Simulation summary

WC predicts that 4H-SiC (P6_3mc) (at 10 GPa) has a calculated smallest direct gap of 3.290 eV. Experiment gives SiC (3C, F-43m) at ambient pressure a smallest direct gap of 6.0 eV (298 K).
HSEsol predicts that orthorhombic CuInSSe (Pmm2) (-2.25% uniaxial strain along [100], other dimensions held) has a calculated smallest direct gap of 0.888 eV. Experiment gives unstrained CuInSSe (alloy, I-42d) a band gap of 1.2 eV.
GGA-PBE gives a sheet of ordered Al0.625Ga0.375Te0.5Se0.5 (+0.8% biaxial strain in its plane) a calculated smallest direct gap of 1.341 eV.
PBEsol0 gives marcasite-type FeP2 (Pnnm) a calculated smallest direct gap of 2.502 eV.
HSE06 predicts that a sheet of PbCl2 (-0.5% uniaxial strain along a shortest lattice vector) has a calculated smallest direct gap of 4.729 eV.
GGA-PBE predicts that orthorhombic SiMoN2H4 (Amm2) has a calculated smallest direct gap of 1.706 eV.
HSE06@PBE predicts that orthorhombic ZrSe2 (Pca2_1) has a calculated smallest direct gap of 1.752 eV. Experiment gives ZrSe2 (P-3m1) a smallest direct gap of 1.61 eV.
HSE06@PBE predicts that tetragonal BaPbSn2O6 (P4/mmm) (+1.6% biaxial strain in the (001) plane, other dimensions held) has a calculated smallest direct gap of 2.672 eV.
GW (G₀W₀@PBE) predicts that tetragonal HfO2 has a calculated smallest direct gap of 6.241 eV. In the lab, HfO2 (monoclinic, P21/c) shows a smallest direct gap of 5.61 eV (powder, 300 K, diffuse reflectance).
HSE06@PBE predicts that monoclinic ordered Mg0.5Zn0.5O (Cm) (+1% biaxial strain in the (010) plane) has a calculated smallest direct gap of 3.565 eV. Measurements on Mg0.5Zn0.5O (alloy, P63mc) find a band gap of 4.5 eV (film).
HSEsol gives tetragonal LaCuHf2O6 (P4/mmm) (on the lattice of LaCuTi2O6) a calculated smallest direct gap of 2.724 eV.
r²SCAN gives trigonal ordered MgS0.75Te0.25 (P3m1) a calculated smallest direct gap of 1.893 eV.